First-principles data

* alpha′-Ag3In (space group Pm-3m), -1% biaxial strain in the (001) plane: PBEsol (remark: doubtful: the k-mesh, or the interpolation on it, may be too coarse) density 10.24 g/cm3, longest In–X distance (X = first-shell neighbor) 2.946 angstrom, strain component in the direction normal to (001) 2.213 %
* cubic trilithium antimonide, +0.8% uniaxial strain along [110]: HSE06@PBE calculated Eg (direct) 3.141 eV; vs experimental value: Li3Sb (Fm-3m): smallest direct gap 3.1 eV (film, optical)
* GaBAs2 (space group P-4m2, No. 115), +2.4% biaxial strain in the (001) plane: GW (G₀W₀@PBE) calculated band-gap energy 1.15 eV
* ZnGa2Se4 (zinc selenogallate) (space group I-4, No. 82), on the lattice of ZnGa2S4: PBEsol electron effective mass m* 0.16 m_e
* CsK3Cl4 (space group Pm-3m, No. 221): PET-OMAD-S (machine-learned potential) bulk elastic modulus 18 GPa
* 4H-metallic silver (space group P6_3/mmc, No. 194), -4.5% biaxial strain in the (0001) plane: EAM (force field) strain energy 51.60 meV/atom, half-trace of the in-plane stress tensor (compression negative) -12.04 GPa
* HfNb2N3 (space group I4/mmm): r²SCAN cell volume per atom 11.1 Å3/atom
* TaNbMoP3 (space group P3m1, No. 156): PBE calculated band-gap energy 0.00 eV
* PdTi (space group P4/mmm, No. 123): SevenNet-0 (machine-learned potential) bulk elastic modulus 148 GPa
* MgCd2Te3 (space group P3m1): PET-OMAD-S (machine-learned potential) enthalpy of formation -0.53 eV atom⁻¹
* MgZnO2 (space group R3m, No. 160), +1.5% biaxial strain in the (0001) plane: PBE+D3 strain energy 3.847 meV/atom, half-trace of the in-plane stress tensor (compression negative) 3.534 GPa
* YScGaN3 (space group P3m1), -2.25% biaxial strain in the (0001) plane: PBEsol electron effective mass m* 0.33 m_e
* CdTe (space group P63/mmc): PBEsol density 7.272 g/cm3, mean nearest-neighbor separation 3.015 angstrom, cell parameter a 4.239 angstrom, c 7.044 angstrom, closest interatomic contact involving cadmium 3.015 angstrom; vs experimental value: CdTe (F-43m): density 5.85 g/cm³ (polycrystal, hot-pressed)
* tetragonal magnesium difluoride, at 3 GPa: PET-OMAD-S (machine-learned potential) lowest zone-center optical phonon frequency (negative if imaginary) -48.60 cm-1
* CaCN2 (calcium carbodiimide) (space group R-3m, No. 166), at 10 GPa: r²SCAN cell parameter a 3.498 angstrom, c 14.73 angstrom, density 2.555 g/cm3, mean nearest-neighbor separation 1.508 angstrom, shortest N–neighbor distance in the first coordination shell 1.221 angstrom, longest N–X distance (X = first-shell neighbor) 1.221 angstrom; vs experimental value: CaCN2 (CsCl2I type, R-3m) at ambient pressure: a = 3.67, c = 14.85 Å; CaCN2 (hexagonal, R-3m) at ambient pressure: density 2.29 g/cm³ (298 K)
* B2 MgAu (space group Pm-3m, No. 221): PET-OMAD-S (machine-learned potential) modulus of rigidity (Hill average) 31.75 GPa, VRH Young's modulus 84.76 GPa, elastic modulus C11 104.0 GPa, elastic modulus C12 76.36 GPa, elastic modulus C44 54.80 GPa, Poisson's ratio (Voigt–Reuss–Hill average) 0.335
* ω-titanium, +0.75% shear strain between [11-20] and [0001]: r²SCAN density of states within about 0.2 eV of the Fermi energy 0.808 states/eV per atom, mean Fermi velocity ⟨vF⟩ 2.160 10⁵ m/s, Drude plasma energy ħω_p averaged over directions 2.702 eV, bulk resistivity × MFP, directional mean 19.87 10⁻¹⁶ Ω m², strain energy 0.196 meV/atom, shear stress τ 0.485 GPa; vs experimental value: unstrained Ti (P63/mmc): plasma energy 2.52 eV (Drude fit by eye to infrared optical constants)
* δ-TiCu: PBEsol basal-plane resistivity scaling figure of merit (ρ0λ) 4.694 10⁻¹⁶ Ω m², ρ0 × λ (∥ c) 7.138 10⁻¹⁶ Ω m²
* zinc blende SiGe (space group F-43m, No. 216): LDA (remark: without LO-TO splitting) highest phonon wavenumber at q = 0 (without LO–TO splitting) 418 cm-1; vs experimental value: Si0.5Ge0.5 (diamond-type random alloy, Fd-3m): highest zone-centre phonon 490 cm⁻¹ (film, 300 K, Raman scattering)
* Sn3Si5 (space group P-4m2, No. 115): r²SCAN electron effective mass m* 0.28 m_e
* SiC (carborundum) (space group P3m1, No. 156), -0.75% biaxial strain in the (0001) plane: PBE cell volume per atom 10.8 Å3/atom; vs experimental value: unstrained SiC (R3m): volume 10.36 Å³/atom (diffraction)
* zinc blende indium monoantimonide: PBEsol calculated band-gap energy 0.00 eV; vs experimental value: band gap 0.18 eV (cubic, 300 K)
* NbAs (niobium monoarsenide) (space group I4_1md, No. 109): PET-OMAD-S (machine-learned potential) modulus of rigidity (Hill average) 75.11 GPa, VRH Young's modulus 194.0 GPa, elastic modulus C11 242.4 GPa, elastic modulus C12 147.4 GPa, elastic modulus C13 109.9 GPa, elastic modulus C33 195.8 GPa
* hexagonal-diamond Ge (space group P63/mmc): PBEsol modulus of rigidity (Hill average) 46.11 GPa, VRH Young's modulus 112.0 GPa, elastic modulus C11 133.0 GPa, elastic modulus C12 36.55 GPa, elastic modulus C13 24.19 GPa, elastic modulus C33 153.0 GPa; vs experimental value: Ge (Fd-3m): shear modulus 54.8 GPa, Young's modulus 130 GPa